DFT results

## Na2TeO3 [Pma2], (100) surface, 5.3 Å film
DFT (PBE) results
valence band maximum below the vacuum level: 4.03 eV

## Y₂Sc₃N₅ [#166], Vac_Sc× center (site 1 of 2), 30-atom cell
PW91 results
remark: doubtful: the moment doesn't fit the electron count, so bands are partly filled on this k-mesh
total magnetic moment per cell: 1.945 μ_B
highest spin moment of any atom: 0.271 μ_B

## SnBi [Cmce], (001) surface, 6.5 Å film
DFT (PBE) results
workfunction: 3.85 eV

## GaAlAsSb [#160]
DFT-LDA results
remark: doubtful
average electron effective mass: 0.10 m0

## B₂AsN [#8]
PET-MAD-S 1.6 (machine-learned potential) results
ΔE_mix vs. P63mc BAs and P63mc BN: 563.9 meV/atom

## InGaAlP₃ [#156], (112̄0) face, 4.0 Å film
DFT (PBEsol) results
electron affinity (EA): 3.61 eV

## Sr₂ZrTiO₆ [#87]
HSE06 hybrid DFT results
computed VBM–CBM gap: 4.13 eV

## lead(II) iodide (PbI₂), Tl_Pb center in a sheet, 1 in 12
PET-OMat-S (machine-learned potential) results
substitution energy E_sub: 0.50 eV

## Zr3Se4Te2 [P3m1], neutral Te vacancy (site 1 of 2), 36-atom cell
r2SCAN meta-GGA results
remark: doubtful
density of states within about 0.4 eV of the Fermi energy: 0.292 states/eV per atom

## alpha-platinum(IV) oxide [#164], nanosheet, 2 layers
DFT-LDA results
valence band maximum below the vacuum level: 7.05 eV

## Zn3CdAs8 [C222], neutral As vacancy (next to 2 As, 1 Cd and 1 Zn), 24-atom cell, from the pure elements
PET-OMat-S (machine-learned potential) results
formation enthalpy: 0.77 eV

## bismuth(III) telluride (Bi₂Te₃) [#166], nanosheet, 2 layers
HSE06 hybrid DFT results
computed VBM–CBM gap: 0.87 eV
experimental value: Bi2Te3 (rhombohedral tetradymite, R-3m): band gap 0.14 eV (film, 10 layers, 300 K, ARPES)

## CdCl2 [R-3m], sheet, 1 layer
HSE06@PBE results
electron affinity (EA): 3.70 eV

## BiSbSe₂Te [#160], Sb_Te× center, 35-atom cell
PBE+D3(BJ) results
computed widest band gap in the vicinity of the Fermi level: 0.416 eV
computed energy separation between the highest filled and lowest empty states: 0.000 eV
experimental value: undoped BiSbSe2Te (alloy, R-3m): band gap 0.26 eV (5 K, onset of infrared transmittance)

## Hg2SeTe [P3m1], Zn substituting for Hg (next to 1 Se and 3 Te), 1 in 18
DFT (PBE) results
substitution energy E_sub: -0.73 eV

## CdAl₅ [#10], (001) face, 7.2 Å film
DFT (PBE) results
mean nearest-neighbour distance: 2.889 Å
geometric slab thickness excluding atomic radii: 4.987 Å
min. internuclear distance: 2.887 Å

## GaAl₃As₃Bi [#160], (112̄0) face, 8.3 Å film
HSE06 hybrid DFT results
electron affinity (EA): 3.80 eV

## α-cristobalite silicon dioxide, (001) face, 5.3 Å film
HSE06@PBE results
electron affinity (EA): 4.30 eV
experimental value: SiO2 (amorphous): electron affinity 0.9 eV (300 K, approximate)

## zincblende SiGe [#216], (110) face, 9.9 Å film, hydrogen-capped
r2SCAN meta-GGA results
valence band maximum below the vacuum level: 4.63 eV

## tantalum ditelluride (TaTe₂) [#194], nanosheet, 1 layer
PBE+D3(BJ) results
cleavage energy E_cl: 0.69 J m⁻²

## CaAg [#63], Ga_Ag center, 1 in 12
PBE+D3(BJ) results
density of states within about 0.4 eV of the Fermi energy: 0.594 states/eV per atom

## lanthanum (La), slab cut parallel to the (0001) plane, about 9 Å thick, with Sc for the outermost La
DFT (PBE) results
remark: doubtful: the average over energy may be far from the value at the Fermi level itself, and can even change the other way
density of states within about 0.2 eV of the Fermi energy: 3.381 states/eV per atom

## ZrTi2PdSi4 [Pm], Co substituting for Pd, 1 in 4
r2SCAN meta-GGA results
density of states within about 0.4 eV of the Fermi energy: 0.556 states/eV per atom

## CV₂ [#164], Hᵢ× center, under +2.25% of biaxial strain in the (0001) plane, 27-atom cell
r2SCAN meta-GGA results
density of states within about 0.4 eV of the Fermi energy: 0.531 states/eV per atom

## YCoGa₅ [#123]
DFT (PBE) results
length of lattice vector a: 4.229 Å
c-axis length: 6.843 Å
experimental value: a = 4.218, c = 6.805 Å (HoCoGa5 type)

## antiferrodistortive STO, (100) face, 5.5 Å film
rigid-ion Morse (force field) results
remark: doubtful
surface energy per unit area: 1.35 J m⁻²

## FeMoSi₂ [#4], (100) face, 13.9 Å film
DFT (PBEsol) results
mean nearest-neighbour distance: 2.337 Å
geometric slab thickness excluding atomic radii: 12.80 Å
min. internuclear distance: 2.252 Å

## ZrTiSe₄, nanosheet
DFT (PBEsol) results
workfunction: 5.34 eV

## CdCl2-type cadmium(II) bromide [#166], nanosheet, 2 layers
DFT-LDA results
computed VBM–CBM gap: 2.94 eV
experimental value: bulk CdBr2 (R-3m): optical gap 4.96 eV (lowest exciton absorption band)

## InSn [P63/mmc]
DFT (PBE) results
remark: doubtful
density of states within about 0.2 eV of the Fermi energy: 0.588 states/eV per atom
Fermi-surface average of v_F: 10.21 10⁵ m/s

## LiO₄Br, Se_Br center in a sheet, 1 in 4
DFT (PBEsol) results
electron affinity (EA): 8.21 eV

## rocksalt barium telluride [#225], (110) face, 22.6 Å film
DFT (PBE) results
surface energy per unit area: 0.50 J m⁻²